formula, space group, system, theory, remark, result, experimental value
Br₅CaClSbTl, P1, -, HSE06 hybrid DFT, doubtful: it includes the strain energy of another functional's geometry, energy of mixing from CaTlSbCl6 and CaTlSbBr6 in the P312 structure 0.549 meV/atom, -
Cu₂GaO₄Sc, P3̄m1, +2.25% equibiaxial strain in (0001), HSE06 hybrid DFT, -, calculated band gap 2.3 eV, -
C₂InKO₆, R3̄, -, r2SCAN meta-GGA, without LO-TO splitting, top optical phonon 1414 cm⁻¹, -
C₈PbSi₇, P4̄m2, -, GFN1-xTB (tight binding), -, lowest optical phonon at the zone centre (negative if imaginary) 83.08 cm⁻¹, -
Ba₃Fe₂S₆, I4/mmm, -, PBEsol+DMFT, not the ground state, largest lasting moment of a d shell in the paramagnet 3.069 μB; largest instantaneous moment of a d shell 3.211 μB, -
VWSe2Te2, P3m1, -, r2SCAN+rVV10, -, volume 23 Å³ per atom, -
AlNiRuSc, F4̄3m, -, DFT (PBEsol), -, volume 14 Å³ per atom, -
Ag2PbCl4, C2/m, -, r2SCAN meta-GGA, -, volume 28 Å³ per atom, -
HfNi4Au, F-43m, -, PET-OMat-S (machine-learned potential), -, lowest optical phonon at the zone centre (negative if imaginary) 117.7 cm⁻¹, -
SrS2, Immm, on the lattice of BaS2, N12, without LO-TO splitting, top optical phonon 475 cm⁻¹, "SrS2 (C2/c): highest zone-centre phonon = 474 cm⁻¹ (nanostructure, Raman)"
Mg₄Te₅Zn, R3m, -, DFT (PBEsol), -, shear modulus (Hill average) 12.98 GPa; Young's modulus (Hill average) 34.98 GPa; elastic constant C11 58.49 GPa; elastic constant C12 28.61 GPa; elastic constant C13 26.19 GPa, -
Al₅As₃GaP₃, P3m1, -, HSE06 hybrid DFT, doubtful: it includes the strain energy of another functional's geometry, energy of formation -0.6 eV per atom, -